hafnium germanate (HfGeO4) [C2/m]
functional: PBEsol
remark: doubtful
a: 11.94 Å

Mg3Ru2 [P4_132], -0.5% (001) biaxial strain
functional: PBE
V/N: 17 Å³ per atom
expt.: unstrained Mg3Ru2 (P4132): volume 16.68 Å³/atom (293 K, diffraction)

w-boron nitride [P6_3mc], (11-20)-plane biaxial strain: +2%, cell clamped out of plane
functional: PBEsol
static dielectric constant κ: 7
expt.: unstrained BN (phase not stated): static permittivity 7.1 (298 K, from infrared measurement)

Zn2SSe [P3m1]
functional: MACE-MPA-0 (machine-learned potential)
Hill-averaged shear modulus GH: 28.90 GPa
polycrystalline Young's modulus (Hill): 75.15 GPa
C11: 102.2 GPa
C12: 48.22 GPa
C13: 35.01 GPa
C33: 123.7 GPa